Simulation summary

[an optimally tuned hybrid with spin-orbit coupling] AlVTe2O8 [P21/c, no. 14], structure relaxed with r2SCAN+rVV10: computed band gap = 4.71 eV [lab value: band gap = 2.9 eV (UV-vis diffuse reflectance)]
[B3LYP] Cs2Sb [Pnma, no. 62], structure relaxed with r2SCAN+rVV10: computed band gap = 1.27 eV
[r2SCANh] columbite-type CaNb2O6, at the r²SCAN equilibrium geometry: computed band gap = 5.09 eV
[DFT-r2SCAN] BiTeCl [P63mc, no. 186]: computed band gap = 1.62 eV [lab value: band gap = 0.77 eV (an absorption edge that doping may raise slightly, at 5 K, by infrared transmission, on thin flakes)]
[CAM-B3LYP] rock-salt SnTe [Fm-3m, no. 225], at the r²SCAN equilibrium geometry: computed band gap = 2.29 eV [lab value: band gap = 0.2 eV]
[rev-vdW-DF2] Li2Mo2O5(SeO3)2 [Pmn21, no. 31]: computed band gap = 2.38 eV
[PBE0] SrTa2O6 [Pnma, no. 62], at the r²SCAN equilibrium geometry: computed band gap = 5.62 eV [lab value: band gap = 4.4 eV (powder, diffuse-reflection absorption spectroscopy)]
[SCAN] Cs2CuNbSe4 [Fddd]: computed band gap = 1.89 eV
[revPBE] pyrite-type NiSe2 [Pa-3]: computed band gap = 0.00 eV
[revPBE] AgVO2(IO3)2 [Pccn, no. 56] (remark: it relaxed far from the starting structure): computed band gap = 1.39 eV
[RPBE] chlorargyrite (AgCl): computed band gap = 1.17 eV [lab value: band gap = 3.2 eV (298 K)]
[LAK] argyrodite-type Ag7AsS6, at the r²SCAN equilibrium geometry: computed band gap = 1.03 eV
[G0W0 from r2SCAN] Li2SiO3 [Cmc21], on the r2SCAN structure: computed band gap = 8.96 eV
[HSE06, corrected for spin-orbit coupling] La4InSbS9 [P41212, no. 92]: computed band gap = 3.17 eV [lab value: optical gap = 2.07 eV]
[B3LYP] LiNO3 [R-3c]: computed band gap = 5.40 eV
[r2SCAN0] zincospiroffite (Zn2Te3O8): computed band gap = 5.89 eV [lab value: band gap = 3.75 eV (single crystal, optical absorption)]